DFT results

With r2SCAN meta-GGA, we obtain for Ga2Al2BAs5 (No. 8) a lattice constant a of 12.87 Å, a lattice parameter b of 3.874 Å and a cell length c of 9.539 Å.

Calculations on substitutional tantalum on the calcium site in Ca2Pd2Si (No. 43) (site fraction 1/12) with r2SCAN meta-GGA yield a lattice constant a of 9.822 Å, a lattice parameter b of 15.16 Å, a cell length c of 5.574 Å, an average distance from the dopant site to its 15 nearest neighbors of 3.239 Å and a change in cell volume per atom of -1.282 %.

Calculations on substitutional hafnium on the indium site in B1 InP (x_Hf = 6.25%) with r2SCAN meta-GGA yield a lattice constant a of 5.490 Å, an average distance from the dopant site to its 6 nearest neighbors of 2.671 Å and a change in cell volume per atom of -0.274 %.

With r2SCAN meta-GGA, we obtain for substitutional cadmium on the silver site in NiAgCu2In2 (No. 156) (site fraction 1/6) a lattice constant a of 4.429 Å, a cell length c of 5.446 Å, an average distance from the dopant site to its 14 nearest neighbors of 2.886 Å and a change in cell volume per atom of 0.522 %.

With r2SCAN meta-GGA, we obtain for ordered In0.5Ga0.375Al0.125Sb (No. 6) a lattice constant a of 7.769 Å, a lattice parameter b of 4.471 Å and a cell length c of 14.74 Å.

With r2SCAN meta-GGA, we obtain for In substituting for Al in AlB2N3 (P63mc) (12.5% In) a lattice constant a of 2.761 Å, a cell length c of 13.75 Å, an average distance from the dopant site to its 4 nearest neighbors of 1.979 Å and a change in cell volume per atom of 2.286 %.

With r2SCAN meta-GGA, we obtain for V substituting for Cr (next to 4 Cr and 4 Ti) in TiCr2Mn (F-43m) (1 in 16) a lattice constant a of 5.784 Å, an average distance from the dopant site to its 8 nearest neighbors of 2.528 Å and a change in cell volume per atom of 0.475 %.

Calculations on H substituting for F in a sheet of ZrP2O6F2 (1 in 6) with HSE06 hybrid DFT yield a lattice constant a of 5.446 Å, a z_max − z_min of the atomic positions of 6.270 Å, a mean dopant–nearest-neighbour distance of 1.394 Å and an areal strain based on area per atom of -0.008 %.

Calculations on Se substituting for Sb (next to 4 Ga) in Ga3AlPSb3 (Amm2) (1 in 12) with r2SCAN meta-GGA yield a lattice constant a of 4.185 Å, a lattice parameter b of 8.549 Å, a cell length c of 11.81 Å, an average distance from the dopant site to its 4 nearest neighbors of 2.566 Å and a change in cell volume per atom of -0.755 %.

Calculations on substitutional tin on the phosphorus site in HgAsP (No. 156) (site fraction 1/9) with r²SCAN+D3(BJ) yield a lattice constant a of 3.478 Å, a cell length c of 6.944 Å, an average distance from the dopant site to its 3 nearest neighbors of 2.751 Å and a change in cell volume per atom of -2.971 %.

Calculations on substitutional tantalum on the niobium site (site 3 of 4) in Nb8RuAl3C4 (No. 44) (x_Ta = 6.25%) with r2SCAN meta-GGA yield a lattice constant a of 3.119 Å, a lattice parameter b of 27.60 Å, a cell length c of 5.356 Å, an average distance from the dopant site to its 3 nearest neighbors of 2.177 Å and a change in cell volume per atom of -0.143 %.

With HSE06 hybrid DFT, we obtain for substitutional iodine on the bromine site (site 2 of 3) in ordered Cs0.25Rb0.25Li0.5Br (No. 38) (site fraction 1/16) a lattice constant a of 7.808 Å, a lattice parameter b of 4.473 Å, a cell length c of 15.66 Å, an average distance from the dopant site to its 2 nearest neighbors of 2.833 Å and a change in cell volume per atom of 1.413 %.

With r2SCAN meta-GGA, we obtain for In5Ga3Sb8 (P1) a lattice constant a of 4.528 Å, a lattice parameter b of 7.850 Å and a cell length c of 15.66 Å.

Calculations on VB (No. 62) with r2SCAN meta-GGA yield a lattice constant a of 5.648 Å, a lattice parameter b of 2.966 Å, a cell length c of 4.295 Å, a mass density of 5.700 g/cm³, an average nearest-neighbor distance ⟨d_NN⟩ of 2.006 Å and an avg. distance from V to its 7 NNs of 2.246 Å. Experiment gives VB (Cmcm) a density of 5.6 g/cm³.

With r2SCAN meta-GGA, we obtain for PtNi6Zn2 (C2/m) a lattice constant a of 8.005 Å, a lattice parameter b of 3.594 Å, a cell length c of 7.645 Å, a mass density of 10.79 g/cm³, an average nearest-neighbor distance ⟨d_NN⟩ of 2.473 Å and a conventional-cell β of 108.3 °.

Calculations on substitutional germanium on the phosphorus site in Na3InP2O8 (No. 12) (site fraction 1/8) with HSE06 hybrid DFT yield a lattice constant a of 8.749 Å, a lattice parameter b of 5.524 Å, a cell length c of 7.045 Å, an average distance from the dopant site to its 4 nearest neighbors of 1.746 Å and a change in cell volume per atom of 1.576 %.

With rVV10, we obtain for VSn2S5Se (Cm) a lattice constant a of 13.28 Å, a lattice parameter b of 3.648 Å, a cell length c of 8.720 Å, a mass density of 4.265 g/cm³, an average nearest-neighbor distance ⟨d_NN⟩ of 2.497 Å and a conventional-cell β of 103.4 °.

With r2SCAN meta-GGA, we obtain for BaMgBiF (No. 129) a lattice constant a of 4.677 Å and a cell length c of 9.845 Å. When it is measured, a = 4.636, c = 9.86 Å (LaOAgS-type (1111) tetragonal, 293 K, powder XRD).

Calculations on MoPt4 (No. 139) with r2SCAN meta-GGA yield a lattice constant a of 2.748 Å, a cell length c of 20.17 Å, a mass density of 19.10 g/cm³, an average nearest-neighbor distance ⟨d_NN⟩ of 2.744 Å and a minimum atomic pair distance r_min of 2.741 Å.

Calculations on substitutional calcium on the strontium site (3-fold site) in Sr5Bi3 (No. 193) (site fraction 1/20) with r2SCAN meta-GGA yield a lattice constant a of 9.704 Å, a cell length c of 7.569 Å, an average distance from the dopant site to its 3 nearest neighbors of 3.297 Å and a change in cell volume per atom of -0.636 %.

With r2SCAN meta-GGA, we obtain for MgLa2CoC (No. 123) a lattice constant a of 5.480 Å and a cell length c of 3.652 Å.

With r²SCAN+D3(BJ), we obtain for Ga substituting for Pt (site 1 of 2) in TiPt4Se10 (P-3m1) (1 in 12) a lattice constant a of 3.697 Å, a cell length c of 26.90 Å, an average distance from the dopant site to its 6 nearest neighbors of 2.564 Å and a change in cell volume per atom of -0.944 %.

With r2SCAN meta-GGA, we obtain for Cu substituting for Pd (next to 4 Ca and 8 Pd) in CaTaPd6 (P4/mmm) (1 in 24) a lattice constant a of 4.002 Å, a cell length c of 7.982 Å, an average distance from the dopant site to its 12 nearest neighbors of 2.891 Å and a change in cell volume per atom of -0.585 %.

With r2SCAN meta-GGA, we obtain for substitutional chromium on the tungsten site in W3Ag (No. 221) (site fraction 1/24) a lattice constant a of 3.980 Å, an average distance from the dopant site to its 12 nearest neighbors of 2.785 Å and a change in cell volume per atom of -0.721 %.